First-principles data

With SevenNet-0 (machine-learned potential), we obtain for FeMnO3 (R3, #146) a lowest optical phonon at the zone centre (negative if imaginary) of 113.9 cm⁻¹.
Calculations on Ti6IrBi (Pm-3) (+0.5% biaxial strain in the (001) plane) with HISS yield an energy relative to the unstrained cell of 0.841 meV/atom and a mean in-plane stress, positive in tension of 1.576 GPa.
With DFT-r2SCAN, we obtain for VTa5 (P2/m, #10) a volume of 17 Å³/atom.
Calculations on PtNb3Hf2 (R-3m, #166) with DFT-HSE06 yield a formation energy of -0.4 eV/atom.
With DFT-PBEsol, we obtain for LaScCu2O2Te2 (P4mm) a lowest optical phonon at the zone centre (negative if imaginary) of 42.60 cm⁻¹.
With PBEsol+DMFT, we obtain for TiMg (Cmme, #67) a largest lasting moment of a d shell in the paramagnet of 0.142 μB, a largest instantaneous moment of a d shell of 1.712 μB and a mass enhancement of the quasiparticles of 1.181.
Calculations on GeSi7 (Pmm2, #25) with DFT-PBEsol yield a shear modulus (Hill average) of 60.61 GPa, a Young's modulus (Hill average) of 148.7 GPa, a Poisson's ratio (Hill average) of 0.227, a Vickers hardness (empirical estimate) of 9.152 GPa and a longitudinal speed of sound in a polycrystal of 7.906 km/s.
Calculations on delafossite CuLaO2 (R-3m, #166) with revPBE0 (remark: without LO-TO splitting) yield a highest zone-center phonon frequency of 633 cm-1. Experimentally, it has a highest zone-centre phonon of 652 cm⁻¹ (3-layer polytype, powder, Raman).
Calculations on YCd2PO6 (R-3) with DFT-PBEsol yield a volume of 11 Å³/atom.
Calculations on GaLa2SbTe6 (Cm, #8) with vdW-DF3-opt2 (remark: doubtful: this method may have relaxed the cell to another structure than the given one) yield a calculated smallest direct gap of 0.594 eV.
With DFT-PBEsol, we obtain for zinc(II) oxide (P3m1, #156) (remark: without LO-TO splitting) a highest zone-center phonon frequency of 540 cm-1. Experimentally, ZnO (P63mc) has a highest zone-centre phonon of 552 cm⁻¹ (the silent B1 mode, at 10 K, by inelastic neutron scattering, on a single crystal).
Calculations on GaHg2Ca3 (P4/mmm, #123) with DFT (LDA) yield a density of states within about 0.2 eV of the Fermi level of 0.493 states/eV per atom.